| crystal | space group | case | functional | remark | result | expt. |
|---|---|---|---|---|---|---|
| thallium manganese fluoride (TlMnF6) | R-3 | in the unit cell of TlCoF6 | PET-OMat-S (machine-learned potential) | without LO-TO splitting | ω_max(Γ) 480 cm⁻¹ | - |
| Si2C3 | I-4m2 | - | DFT (PBEsol) | - | volume 9.4 Å³ per atom | - |
| PbSi5 | C2/m | +2.4% biaxial strain in the (001) plane | DFT (PBEsol) | - | lowest zone-center optical phonon frequency (negative if imaginary) 36.65 cm⁻¹ | - |
| intermetallic BaAgZn2Ga | Imm2 | under 2 GPa | hybrid DFT (HSE06) | without LO-TO splitting | ω_max(Γ) 177 cm⁻¹ | - |
| tungsten dinitride | P-6m2 | biaxial ε∥ = +2.4%, (10-10) plane | DFT (PBEsol) | - | strain energy 28.78 meV atom⁻¹; average in-plane stress (tensile positive) 19.67 GPa | - |
| zinc tantalum fluoride (ZnTaF6) | P312 | - | MACE-MPA-0 (machine-learned potential) | - | volume 14.6 Å³ per atom | - |
| cesium dichlorobromide | R-3m | - | DFT (PBEsol) | - | theoretical energy gap 2.39 eV | - |
| strontium lead sulfide (Sr3PbS4) | Pmmm | - | hybrid DFT (HSE06) | - | theoretical energy gap 2.88 eV | - |
| BaRhSbO6 | P312 | - | SevenNet-0+D3(BJ) (machine-learned potential) | - | volume 15.6 Å³ per atom | - |
| Sn2Ge3Se2TeS2 | Cm | - | PET-OMat-S (machine-learned potential) | doubtful: the cell and its end members may not have kept one structure | mixing energy relative to Sn2Ge3Se2Te3 and Sn2Ge3Se2S3 in the Cm structure 4.171 meV atom⁻¹ | - |
| aluminum nitride | P4_2/mnm | +3% [110] uniaxial strain, lateral dimensions fixed | DD-RSH-CAM | - | theoretical minimum direct energy gap 5.785 eV | AlN (F-43m): smallest direct gap 5.93 eV (film, spectroscopic ellipsometry) |
| ordered Mg0.5Cd0.25Zn0.25O | Pmmm | - | DFT (PBEsol) | doubtful: two programs disagree under PBEsol | static relative permittivity 22.1 | - |
| ordered KRbSe0.5Te0.5 | R3m | - | r2SCAN+D3(BJ) | - | formation energy from the elements -1.24 eV atom⁻¹ | - |
| hafnium tantalum titanium nitride (Hf2TaTiN2) | Amm2 | in the unit cell of Hf2ZrTiN2 | DFT-LDA | - | theoretical energy gap 0.00 eV | - |
| calcium oxide | F-43m | - | DFT-LDA | - | energy difference ΔE vs. the rock salt (B1) structure 265.6 meV atom⁻¹ | - |
| NaLi2VS2Se2 | Cmm2 | - | DFT (r2SCAN) | - | ρ_calc 2.034 g cm⁻³; mean nearest-neighbor separation 2.336 Å; lattice constant a 8.276 Å; b-axis lattice constant 8.851 Å; lattice parameter c 6.905 Å; average distance d_avg from Li to the 4 nearest atoms 2.506 Å | - |
| lead cadmium zinc selenide (PbCd3Zn2Se6) | Cm | - | HLE16 | doubtful | hole eff. mass (directional harmonic avg.) 2.001 m_0 | - |
| AlB2N3 | I-4m2 | - | DFT-LDA | - | volume 7.1 Å³ per atom | - |
| intermetallic MnFe2Pb3 | Cmmm | - | vdW-DF-cx | - | net spin moment 1.29 μB/atom | - |
| WC | Fm-3m | on the lattice of TiC | optB88-vdW | - | density of states within about 0.2 eV of the Fermi energy 0.525 states/eV per atom | - |
| intermetallic Rh7Ga | Fm-3m | - | DFT (PBEsol) | - | formation energy from the elements -0.17 eV atom⁻¹ | - |
| intermetallic Pd7Pb | I4/mmm | - | PET-OMAD-S (machine-learned potential) | - | bulk modulus 167 GPa | - |
| KNbTe2 | P-6m2 | - | DFT (r2SCAN) | - | ρ_calc 5.654 g cm⁻³; mean nearest-neighbor separation 2.989 Å; lattice constant a 3.877 Å; lattice parameter c 8.738 Å; mean K-site bond distance (CN = 6) 3.453 Å | - |
| sodium zinc antimonide | P6_3/mmc | - | PET-MAD-S 1.6 (machine-learned potential) | - | bulk modulus 33 GPa | - |